Within DFT (r2SCAN), CdS in P42/mnm, tetragonal is found to have a volume of 27 Å³ per atom. Measurements on CdS (F-43m) find a volume of 24.81 Å³/atom (diffraction).
Au3CuAg2 in C2/m, monoclinic (uniaxial strain ε = +1.5% along [010]) was studied in EAM (force field), where its energy relative to the unstrained cell equals 0.596 meV/atom and its uniaxial stress, positive in tension equals 0.807 GPa.
ZrTe2 in R-3m, rhombohedral (at 1.5 GPa) was studied in HSE06+D3(BJ), where its volume equals 28 Å³ per atom.
Within DFT (r2SCAN), TiAuIn2 in P4/mmm, tetragonal is found to have a density of states within about 0.2 eV of the Fermi level of 0.534 states/eV per atom and a mean Fermi velocity of 4.504 10⁵ m/s.
Within MS-B86bl, V6RhSi in Pm-3, cubic is found to have a density of states within about 0.2 eV of the Fermi level of 1.115 states/eV per atom.
PtPd2In in P4/mmm, tetragonal was studied in DFT (LDA), where its lowest optical phonon at the zone centre (negative if imaginary) equals 114.2 cm⁻¹.
Mg2Pt6C in Fm-3m was studied in SCAN, where its volume equals 14 Å³ per atom.
Within PET-OMAD-S (machine-learned potential), YSn3Sb4 in Pm-3m, cubic is found to have a volume of 29 Å³ per atom.
Sr2LaFeO6 in Fm-3m was studied in PBEsol+U (remark: not the ground state; without LO-TO splitting), where its top optical phonon equals 699 cm⁻¹.
LiAlO2 in R-3m, rhombohedral was studied in DFT (r2SCAN), where its energy of formation equals -2.8 eV per atom. Experiment gives LiAlO2 (phase not stated) a formation enthalpy of -1188.7 kJ/mol (298 K).
Li2ReBr6 in R-3 was studied in BEEF-vdW (remark: not the ground state), where its volume equals 28 Å³ per atom.
Within rev-vdW-DF2, In2BNP2 in Cm, monoclinic is found to have a calculated band gap of 0.0 eV.